Calculated properties

Within GGA-PBE, monoclinic ordered Sn₀.₂₅Si₀.₂₅Ge₀.₅ (space group C2/m, #12) (under biaxial strain of -2% in the (001) plane) is found to have a lattice constant a of 13.60 Å, a lattice constant b of 4.078 Å, a lattice constant c of 7.306 Å, a density of 4.848 g/cm³, a mean distance to the nearest neighbour of 2.466 Å and a shortest distance from Ge to its first shell of neighbours of 2.410 Å.
Within r²SCAN, orthorhombic SnZr₂Ba₃O₉ (space group Cmmm, #65) (P = 10 GPa) is found to have a lattice constant a of 5.800 Å, a lattice constant b of 17.40 Å, a lattice constant c of 4.119 Å, a density of 6.849 g/cm³, a mean distance to the nearest neighbour of 2.214 Å and a mean distance from the Zr site to its 6 nearest neighbours of 2.061 Å.
Within GGA-PBE, hexagonal Co₃Ti₃SiGe₂ (space group P6̄, #174) is found to have a lattice constant a of 6.112 Å, a lattice constant c of 3.762 Å, a density of 6.737 g/cm³ and a mean distance to the nearest neighbour of 2.422 Å.
orthorhombic OsGd₂C₄ (space group Ibam, #72) was studied in PBE+U, where its lattice constant a equals 7.855 Å, its lattice constant b equals 9.551 Å and its lattice constant c equals 5.363 Å.
trigonal ordered Sc₀.₂₅Ga₀.₅Al₀.₂₅N (space group P3m1, #156) (P = 16 GPa) was studied in GGA-PBE, where its lattice constant a equals 3.179 Å, its lattice constant c equals 10.26 Å, its density equals 4.946 g/cm³, its mean distance to the nearest neighbour equals 1.912 Å, its shortest distance from Al to its first shell of neighbours equals 1.844 Å and its longest distance from Al to its first shell of neighbours equals 1.905 Å.
TbNdNi2Cd8 (space group Cmmm) was studied in GGA-PBE, where its lattice constant a equals 12.83 Å, its lattice constant b equals 19.72 Å and its lattice constant c equals 4.114 Å.
cubic SnAgLi₂ (space group Fm3̄m, #225) was studied in GGA-PBE, where its lattice constant a equals 6.529 Å, its density equals 5.739 g/cm³ and its mean distance to the nearest neighbour equals 2.827 Å. Measurements on it find a = 6.565 Å (diffraction).
Within GGA-PBEsol, trigonal NbSiC₂ (space group P3m1, #156) (under uniaxial strain of +2% in the [112̄0] direction) is found to have a lattice constant a of 3.207 Å, a lattice constant c of 21.63 Å, a density of 4.937 g/cm³, a mean distance to the nearest neighbour of 1.963 Å, a shortest distance from C to its first shell of neighbours of 1.896 Å and a longest distance from C to its first shell of neighbours of 2.162 Å.
Within GGA-PBEsol, monoclinic Co₂PtPdO₄ (space group C2/m, #12) is found to have a lattice constant a of 11.90 Å, a lattice constant b of 2.812 Å, a lattice constant c of 4.864 Å, a density of 9.958 g/cm³, a mean distance to the nearest neighbour of 1.909 Å and a β of the conventional cell of 97.84 °.
orthorhombic Sn₈AuNi (space group C222, #21) (under biaxial strain of +2% in the (001) plane) was studied in LDA, where its lattice constant a equals 6.463 Å, its lattice constant b equals 11.57 Å, its lattice constant c equals 6.273 Å, its density equals 8.537 g/cm³, its mean distance to the nearest neighbour equals 2.701 Å and its shortest distance from Ni to its first shell of neighbours equals 2.681 Å.
tetragonal BiScPb₂O₆ (space group P4/mmm, #123) (P = 1.5 GPa) was studied in GGA-PBE, where its lattice constant a equals 4.185 Å, its lattice constant c equals 8.324 Å, its density equals 8.706 g/cm³, its mean distance to the nearest neighbour equals 2.219 Å, its shortest distance from Bi to its first shell of neighbours equals 2.073 Å and its longest distance from Bi to its first shell of neighbours equals 2.092 Å.
trigonal Ag₂WZrS₄ (space group P3m1, #156) (P = 1 GPa) was studied in PBE+D3(BJ), where its lattice constant a equals 3.283 Å, its lattice constant c equals 15.39 Å, its density equals 7.157 g/cm³, its mean distance to the nearest neighbour equals 2.457 Å, its shortest distance from W to its first shell of neighbours equals 2.424 Å and its longest distance from W to its first shell of neighbours equals 2.464 Å.
NbW2Mo3 (space group C2/m) (-0.8% biaxial strain in the (001) plane) was studied in LDA, where its lattice constant a equals 9.861 Å, its lattice constant b equals 3.112 Å, its lattice constant c equals 6.309 Å, its density equals 13.52 g/cm³, its mean distance to the nearest neighbour equals 2.694 Å and its shortest distance from Mo to its first shell of neighbours equals 2.681 Å.
Within GGA-PBEsol, tetragonal ScLiBa₂O₄ (space group P4/mmm, #123) (under biaxial strain of -0.5% in the (001) plane) is found to have a lattice constant a of 4.088 Å, a lattice constant c of 8.020 Å, a density of 4.838 g/cm³, a mean distance to the nearest neighbour of 2.116 Å, a shortest distance from O to its first shell of neighbours of 1.771 Å and a longest distance from O to its first shell of neighbours of 2.044 Å.
Within GGA-PBE, AlB2-type YB2 (space group P6/mmm) (+0.8% biaxial strain in the (0001) plane) is found to have a lattice constant a of 3.319 Å, a lattice constant c of 3.838 Å, a density of 5.014 g/cm³, a mean distance to the nearest neighbour of 2.181 Å, a shortest distance from Y to its first shell of neighbours of 2.712 Å and a longest distance from Y to its first shell of neighbours of 2.712 Å. Experiment gives unstrained YB2 (AlB2 type, P6/mmm) a density of 5.07 g/cm³ (X-ray density). Experiment gives unstrained YB2 (P6/mmm) a = 3.304, c = 3.846 Å (diffraction).
monoclinic ordered LiTa₀.₅Nb₀.₅O₃ (space group C2/c, #15) was studied in GGA-PBE, where its lattice constant a equals 5.099 Å, its lattice constant b equals 9.721 Å, its lattice constant c equals 10.29 Å, its density equals 5.086 g/cm³, its mean distance to the nearest neighbour equals 1.983 Å and its β of the conventional cell equals 100.6 °.
monoclinic PtZrSe₄ (space group P2/m, #10) (P = 8 GPa) was studied in r2SCAN+D3(BJ), where its lattice constant a equals 5.610 Å, its lattice constant b equals 3.687 Å, its lattice constant c equals 5.877 Å, its density equals 8.241 g/cm³, its mean distance to the nearest neighbour equals 2.545 Å and its mean distance from the Zr site to its 6 nearest neighbours equals 2.635 Å.
Within GGA-PBEsol, trigonal Al₃AsSb₂ (space group P3m1, #156) is found to have a lattice constant a of 4.229 Å, a lattice constant c of 20.91 Å, a density of 4.096 g/cm³ and a mean distance to the nearest neighbour of 2.568 Å.
trigonal MnCdTe₂ (space group P3m1, #156) (P = 1.5 GPa) was studied in GGA-PBEsol, where its lattice constant a equals 4.455 Å, its lattice constant c equals 7.219 Å, its density equals 5.654 g/cm³, its mean distance to the nearest neighbour equals 2.692 Å and its mean distance from the Mn site to its 4 nearest neighbours equals 2.678 Å.
Within GGA-PBE, hexagonal PdVHo (space group P6̄2m, #189) is found to have a lattice constant a of 6.610 Å and a lattice constant c of 4.663 Å.
Within GGA-PBE, Ni3Cu3Sn2 (space group Pmm2) (at 4 GPa) is found to have a lattice constant a of 4.278 Å, a lattice constant b of 5.385 Å, a lattice constant c of 4.630 Å, a density of 9.405 g/cm³, a mean distance to the nearest neighbour of 2.593 Å and a shortest distance from Sn to its first shell of neighbours of 2.644 Å.
orthorhombic Fe₂Cr (space group Fmmm, #69) (under biaxial strain of +0.5% in the (001) plane) was studied in GGA-PBEsol, where its lattice constant a equals 2.874 Å, its lattice constant b equals 3.888 Å, its lattice constant c equals 11.73 Å, its density equals 8.297 g/cm³, its mean distance to the nearest neighbour equals 2.417 Å and its shortest distance from Cr to its first shell of neighbours equals 2.417 Å.
trigonal Cd₆S₅Te (space group P3m1, #156) was studied in GGA-PBEsol, where its lattice constant a equals 4.199 Å, its lattice constant c equals 20.62 Å, its density equals 5.076 g/cm³ and its mean distance to the nearest neighbour equals 2.548 Å.
trigonal AlGa₂N₃ (space group P3m1, #156) (under biaxial strain of +1% in the (112̄0) plane) was studied in GGA-PBEsol, where its lattice constant a equals 3.177 Å, its lattice constant c equals 15.53 Å, its density equals 5.142 g/cm³, its mean distance to the nearest neighbour equals 1.927 Å, its shortest distance from Ga to its first shell of neighbours equals 1.940 Å and its longest distance from Ga to its first shell of neighbours equals 1.973 Å.